Computed values

At the r2SCAN meta-GGA level, SnCdSeTe (Ima2) shows an atomic volume of 29 Å3/atom. In experiments on Pd (Fm-3m), the volume is 14.71 Å³/atom (diffraction). At the DFT (PBEsol) level, Pd (palladium) (R-3m) shows an atomic volume of 15 Å3/atom. According to DFT (PBEsol), Al2Ga3P4As (Cm) (+2% uniaxial strain along [001]) has an atomic volume of 21 Å3/atom. According to r2SCAN meta-GGA, Ti2ZrBa3O9 (P4mm) has an atomic volume of 14 Å3/atom.